r²SCAN run on FePd (iron palladium) (P4/mmm, tetragonal) finished: net magnetization = 1.67 μ_B/atom [observed: Fe0.5Pd0.5 (alloy, Fm-3m): saturation moment per atom 1.586 μB]
r²SCAN run on Pd6ZrY (P4/mmm, tetragonal) finished: net magnetization = 0.00 μ_B/atom
r²SCAN+rVV10 run on InSbSeS2 (R-3m, rhombohedral) finished: net magnetization = 0.00 μ_B/atom
r²SCAN run on NiCoTaTi (F-43m, cubic) finished: net magnetization = 0.04 μ_B/atom
r²SCAN run on ReBa2H7 (Fmm2, orthorhombic) finished: net magnetization = 0.00 μ_B/atom
HSE06+D3 run on W15Te6Se10S14 (P-6, hexagonal) finished: net magnetization = 0.00 μ_B/atom
r²SCAN run on Al3Ga2Lu3O12 garnet finished: net magnetization = 0.00 μ_B/atom
r²SCAN run on CrTl2LiF6 (Fm-3m, cubic) (remark: the magnetic order is undecided) finished: net magnetization = 0.30 μ_B/atom
r²SCAN run on Ge2SbAsSe2 (P3m1, trigonal) finished: net magnetization = 0.00 μ_B/atom
r²SCAN+U+rVV10 run on CdI2-type cobalt dioxide (remark: the magnetic order is undecided) finished: net magnetization = 0.00 μ_B/atom
r²SCAN run on Ca3Y2As3 (P63/mcm) finished: net magnetization = 0.00 μ_B/atom
r²SCAN run on Mo2GeSiAs2 (Cm) finished: net magnetization = 0.00 μ_B/atom
r²SCAN run on GeSi2O6 (C2/c) finished: net magnetization = 0.00 μ_B/atom
r²SCAN run on CdMgSb2 (P212121, orthorhombic) finished: net magnetization = 0.00 μ_B/atom
HSEsol run on MgSr2As2 (Cmc21, orthorhombic) finished: net magnetization = 0.00 μ_B/atom
r²SCAN run on GaPSe4 (I-4, tetragonal) finished: net magnetization = 0.00 μ_B/atom
r²SCAN run on WSi2O7 (Pa-3, cubic) finished: net magnetization = 0.00 μ_B/atom
r²SCAN+rVV10 run on TiSr2GeO6 (P4/mmm, tetragonal) finished: net magnetization = 0.00 μ_B/atom
r²SCAN run on Mg2HgCdS4 (P-42m) finished: net magnetization = 0.00 μ_B/atom
r²SCAN run on Be3Al2Si6O18 (beryllium aluminum silicate) (P6/mcc, hexagonal) finished: net magnetization = 0.00 μ_B/atom
r²SCAN+U run on TiAlBO5 (Pnnm, orthorhombic) finished: net magnetization = 0.00 μ_B/atom
vdW-DF-cx run on GaSe (gallium(II) selenide) (P-6m2, hexagonal) finished: net magnetization = 0.00 μ_B/atom
r²SCAN run on type-II clathrate silicon finished: net magnetization = 0.00 μ_B/atom
HSE06 run on LaBaSbSe (R3m, rhombohedral) finished: net magnetization = 0.00 μ_B/atom
r²SCAN run on AuCu2Y3Te6 (P31m, trigonal) finished: net magnetization = 0.00 μ_B/atom
r²SCAN+rVV10 run on RbAu (Fm-3m) finished: net magnetization = 0.00 μ_B/atom
r²SCAN run on Y3CuSnS7 (P63) finished: net magnetization = 0.00 μ_B/atom
r²SCAN run on Al3PtLi2O6 (P63/mmc, hexagonal) finished: net magnetization = 0.00 μ_B/atom
r²SCAN+rVV10 run on Pr6OsTe2 (P-62m) (remark: 4f moments left out) finished: net magnetization = 0.00 μ_B/atom
r²SCAN+rVV10 run on Y5SiTe5 (C2/m, monoclinic) finished: net magnetization = 0.00 μ_B/atom
r²SCAN+D4 run on ZrTe3 (zirconium tritelluride) (Cmcm, orthorhombic) finished: net magnetization = 0.00 μ_B/atom
r²SCAN run on CdGaSbTe (R3m) finished: net magnetization = 0.00 μ_B/atom